DFT results

Ca7LiO12V4 in P3m1 by DFT-HSE06 -> volumetric mass density 3.94 g/cm³, energy relative to competing phases 53 meV per atom
Mo2Co3Si in P63/mmc by DFT-PBEsol -> volumetric mass density 9.38 g/cm³, energy relative to competing phases -37 meV per atom, N(EF) 1.19 per eV per atom
As4In4MgTe in P-3m1 by r2SCAN+rVV10 -> mean atomic volume 29.0 Å³/atom
Co3Rh in C2/m by DFT-r2SCAN -> mean atomic volume 11.8 Å³/atom
iron orthosilicate (Fe2SiO4) in Pnma by r2SCAN+U -> magnetization 0.00 T, ferromagnetic stabilization energy relative to the lowest competing magnetic order -15 meV per magnetic atom
Cu2O in C2/m, (100) surface by r2SCAN+U+rVV10 -> specific surface energy 0.80 J/m²
YZr3N5 in Cm, (31-2) surface by DFT-r2SCAN -> specific surface energy 1.24 J/m²
hcp tungsten, non-spin-polarized by DFT-r2SCAN -> formation energy 0.57 eV per atom
GeHf2Si3 in C2 by DFT-r2SCAN -> bulk modulus B 137 GPa
Au5Bi3ReSb9(11-20) in P-3 by DFT-r2SCAN -> specific surface energy 0.57 J/m²
Cl2HfI2 in P2/c by r2SCAN+rVV10 -> theoretical smallest direct band-gap energy Eg,dir 2.76 eV
LuMo3 in P4/nmm by DFT-r2SCAN -> formation energy 0.07 eV per atom
Ba4Eu4O15PtZn3 in P63mc by r2SCAN (on a learned potential's structures, which DFT didn't relax again where its forces were small, with any size correction from that potential's own relaxations) (remark: here with no correction for the supercell's size) -> Em(V_O) along the lowest-barrier path 1.08 eV
tantalum pentoxide (Ta2O5) in C2/c by DFT-HSE06 -> theoretical smallest direct band-gap energy Eg,dir 4.45 eV, volumetric mass density 7.62 g/cm³, energy relative to competing phases -124 meV per atom [observed: Ta2O5 (Amm2): band gap = 4.0 eV (powder, diffuse reflectance); Ta2O5 (phase not stated): density = 8.2 g/cm³ (printed as specific gravity)]
HgPt4Sn7 in P-43m by DFT-r2SCAN -> mean atomic volume 22.5 Å³/atom
Ni5Pt3W4 in P2 by DFT-r2SCAN -> mean atomic volume 13.4 Å³/atom
BeGaB3O7 in Pnna, (001) surface by DFT-r2SCAN -> specific surface energy 1.16 J/m²
FHO9Zn9 in Pm by HSE06+D3 -> mean atomic volume 11.2 Å³/atom
barium dititanate (BaTi2O5) in C2 by DFT-r2SCAN -> net magnetic moment μ 0.00 μB per atom
LaIrSe3 in Pnma by DFT-r2SCAN -> bulk modulus B 88 GPa
BBe2FO3(010) in Pbca by DFT-r2SCAN -> ionization energy 8.15 eV
Al3Bi3O12Sc2 in Ia-3d by DFT-r2SCAN -> volumetric mass density 6.58 g/cm³, energy relative to competing phases 34 meV per atom, E_coh 5.66 eV per atom
Au2BMg3Pt3(121) in Pmc21 by DFT-r2SCAN -> specific surface energy 1.16 J/m²
BGa3N4 in P1 by DFT-r2SCAN -> mean atomic volume 10.4 Å³/atom
Hf2Te in P4/nmm by r2SCAN+rVV10 -> net magnetic moment μ 0.00 μB per atom
Ge2Ni2P(100) in P21/m, slab: large by RPBE -> ΔE_C (RPBE) 3.16 eV, adsorption energy of CH3 calculated with the RPBE functional 0.70 eV, ΔE(*C) − ΔE(*CH3) (GGA-RPBE) 2.46 eV
GdSc22TiTe12S24 in Pm by r2SCAN+rVV10 -> formation energy -1.90 eV per atom
O24PdSn5Sr12 in P-1 by r2SCANh -> formation energy -2.54 eV per atom
GeSi5 in C2 by r2SCAN+rVV10 -> bulk modulus B 84 GPa
AgCu3O4 in P2/m by DFT-r2SCAN -> net magnetic moment μ 0.00 μB per atom
AlTe in P63/mmc by DFT-r2SCAN -> volumetric mass density 3.92 g/cm³, energy relative to competing phases -3 meV per atom, E_coh 3.40 eV per atom
Ag2Te3O8 in P-1 by DFT-r2SCAN -> formation energy -0.83 eV per atom